CaRu2Ni3 in P6/mmm by PBEsol -> volume 14.3 Å³ per atom
NbMo₅ in C2/m by r2SCAN -> volume 16.0 Å³ per atom
ordered Mo₀.₅W₀.₅Pt₂ in Pmmm, periodic 1/1 multilayer by EAM (force field) -> volume 15.7 Å³ per atom
CaLaSe2 in P4/mmm by HSE12 -> volume 27.3 Å³ per atom
Cu₃AsSe₄ in P4̄3m by MACE-MPA-0 (machine-learned potential) -> volume 22.3 Å³ per atom
purple plague (AuAl₂) by r2SCAN -> volume 18.1 Å³ per atom; vs expt.: volume = 18.00 Å³/atom (diffraction)
CsZnAs in P6₃/mmc by r2SCAN -> volume 30.7 Å³ per atom
TaRh in P4/mmm by SevenNet-l3i5 (machine-learned potential) -> volume 16.1 Å³ per atom
AgLaPdPtAl₂ in P2/m, periodic 1/1 multilayer by SevenNet-l3i5 (machine-learned potential) -> volume 19.7 Å³ per atom
ordered Ba₁.₅Sr₁.₅SnO in R3̄m, periodic 2/2 multilayer by BEEF-vdW -> volume 30.8 Å³ per atom
Li₂AgSb in F4̄3m by PBEsol -> volume 17.5 Å³ per atom; vs expt.: volume = 17.83 Å³/atom (diffraction)
BaPt2CuAgAu in Cccm, 1 + 1 superlattice by HSE06 -> volume 20.2 Å³ per atom
Ru₂CuAl₃ in Cmmm by PBEsol -> volume 13.1 Å³ per atom
NbNiPd in Pmmm, 1 + 1 superlattice by TPSS -> volume 14.3 Å³ per atom
ScInTeSe in Pm, periodic 1/1 multilayer by PET-OMat-S (machine-learned potential) -> volume 27.2 Å³ per atom
MnCo3Al2Ga2 in P4mm, 2 + 2 superlattice by PBEsol -> volume 11.7 Å³ per atom
Ge₄SPoTe₂ in Fmm2 by PET-MAD-S 1.6 (machine-learned potential) -> volume 27.3 Å³ per atom
Nb₅RuSiGe in P4̄m2, periodic 2/2 multilayer by HSE06 -> volume 15.9 Å³ per atom
ordered GeIn₀.₅Ga₀.₅BiSe in P3m1, periodic 2/2 multilayer by rev-vdW-DF2 -> volume 29.4 Å³ per atom
ordered InSe₀.₅S₀.₅ in P2/m, periodic 1/1 multilayer by r²SCAN+D4 -> volume 25.4 Å³ per atom
MgPbP2 in I-42d by r2SCAN -> volume 26.4 Å³ per atom
CaBeSbH in P3m1 by HSE06 -> volume 17.3 Å³ per atom
NiGe in P6/mmm by PET-OMat-S (machine-learned potential) -> volume 14.4 Å³ per atom; vs expt.: NiGe (Pnma): volume = 13.40 Å³/atom (diffraction)
ordered Ba₀.₅Sr₀.₅ZrAs₂ in P3̄m1, periodic 2/2 multilayer by r2SCAN -> volume 25.9 Å³ per atom